Calculated properties

[HSE06] LiY₂CuSe₄ in Pm: total magnetic moment per atom = 0.0 μB per atom
[r²SCAN] LaCo₂Pt₃ in Pmma: maximum local magnetic moment = 1.94 μB, modulus of the electron spin polarization P(EF) = 33 %
[r2SCAN+U] CoTiAs₂O₆ in P2₁/c: maximum local magnetic moment = 2.65 μB, magnetic polarization J = 0.00 T, E(lowest non-FM order) − E(FM) = -1 meV per magnetic atom
[r2SCAN+U fit to orders, mean field] MnAs₂O₅ in P1, transition: Curie: mean-field TC from exchange constants fitted to the energies of magnetic configurations = 230 K
[r²SCAN] 6H-perovskite NaBa₃Ru₂O₉: formation energy = -2.1 eV/atom
[r2SCAN+D4] Lu(OH)₃ in P6₃: total magnetic moment per atom = 0.0 μB per atom
[r²SCAN] BaHg₂ in P6/mmm: average volume per atom = 32 Å³ per atom
[HSE06] Cs₂PdBr₄ in C2/m: computed minimum direct band gap = 2.89 eV
[r2SCANh] La₂BiH₃ in P3̄m1: total magnetic moment per atom = 0.0 μB per atom
[HSE06] Ba₂CeMoO₆ in Fm3̄m: computed band gap = 0.3 eV
[r2SCAN, calibrated] TlFe₂O₅ in P1̄, element: Fe: δIS(⁵⁷Fe) = 0.27 mm/s
[r²SCAN] LiCaRh2In2 in P21/m: average volume per atom = 20 Å³ per atom
[r2SCAN+rVV10] NaCaNi₄As₄ in P4/mmm: mass per unit volume = 6.20 g/cm^3, signed distance to the hull of all other phases (positive above) = 3 meV atom⁻¹, cohesive energy = 4.08 eV/atom, N(EF) = 0.52 per eV per atom
[HSE06] MgMn₅Te₈ in P3̄m1: mass per unit volume = 5.61 g/cm^3
[r2SCAN+U] MnAs₂O₇ in C2: maximum local magnetic moment = 2.57 μB, magnetic polarization J = 0.00 T, E(lowest non-FM order) − E(FM) = -7 meV per magnetic atom
[PBE] Eu₃Pt₄In₂ in C2/c: average volume per atom = 23 Å³ per atom
[r2SCAN+rVV10] Li3Co3Te2O12 in P-1: average volume per atom = 10 Å³ per atom
[an optimally tuned hybrid with spin-orbit coupling] SrMgF₄ in Cmc2₁: computed band gap = 12.6 eV
[r²SCAN] Mn₂Co₂N in P4/mmm: formation energy = -0.2 eV/atom
[r²SCAN] AlPO₄ in P3̄: formation energy = -2.8 eV/atom [measured: AlPO4 (phase not stated): formation enthalpy -1733.8 kJ/mol (single crystal, 298 K)]
[HSEsol] CsBa₃GeCl₃ in Pm3̄m: formation energy = -1.8 eV/atom
[r²SCAN] ScNiIrSi3 in I4/mmm: compression modulus = 169 GPa
[HSE06] Na₂CdGeO₄ in I4̄2m: computed band gap = 3.5 eV
[PBEsol+DMFT at 600 K with a fixed double counting, paramagnetic] Fe₉S₈ in Fm3̄m, double counting: fixed, kelvin: 600: DMFT bandgap Eg in the PM phase = 0.0 eV, DMFT long-time local moment along one axis in the paramagnetic state, maximum over sites = 2.6 μB, largest DMFT instantaneous on-site magnetic moment (z component) = 2.82 μB
[r2SCAN+U] ilmenite-type NiTiO₃: total magnetic moment per atom = 0.0 μB per atom [measured: saturation moment per atom 0.446 μB (in a saturating field, 1.5 K, pulsed-field magnetisation)]
[PBEsol+DMFT at 600 K with a fixed double counting, paramagnetic] Li₂Fe₃Ni₉SiP₆ in P6̄, double counting: fixed, kelvin: 600: DMFT bandgap Eg in the PM phase = 0.0 eV, DMFT quasiparticle mass enhancement m*/mb = 2.2, DMFT Sommerfeld coefficient Cel/T per formula unit = 92.4 mJ/(mol K²), DMFT long-time local moment along one axis in the paramagnetic state, maximum over sites = 1.1 μB, largest DMFT instantaneous on-site magnetic moment (z component) = 2.02 μB
[r²SCAN] VMnFeGe in F4̄3m: mass per unit volume = 7.49 g/cm^3, cohesive energy = 4.23 eV/atom, N(EF) = 0.83 per eV per atom
[r²SCAN] TiH in Fm-3m: mass per unit volume = 4.07 g/cm^3, signed distance to the hull of all other phases (positive above) = 58 meV atom⁻¹, cohesive energy = 3.87 eV/atom, N(EF) = 0.54 per eV per atom
[r2SCAN0] BeSiF₆ in R3̄: computed band gap = 12.9 eV
[r2SCAN+rVV10] YTiS₃ in Pnma: formation energy = -2.0 eV/atom
[r2SCAN+rVV10] Mn2GeTe3 in Pmn21: formation energy = -0.4 eV/atom
[r²SCAN] Li2EuGe in Pmmn: maximum local magnetic moment = 6.84 μB, magnetic polarization J = 0.93 T, modulus of the electron spin polarization P(EF) = 91 %, E(lowest non-FM order) − E(FM) = 11 meV per magnetic atom